TiVP2 in Imm2
functional: LDA
volume per atom: 13.8 A^3/atom

InAlSb2 in R3m, +6.75% shear strain between [1-100] and [0001]
functional: HSE06@PBE
computed band-gap energy: 0.49 eV

CdSbBiS in P4/nmm, under 3 GPa pressure
functional: LDA
average DOS within approximately ±0.2 eV of the Fermi level: 0.183 states/eV per atom

Al2GaN3 in P3m1
functional: HSE06
computed band-gap energy: 4.45 eV
expt.: Al2GaN3 (alloy, P63mc): band gap = 4.87 eV (film, optical transmittance and reflectance)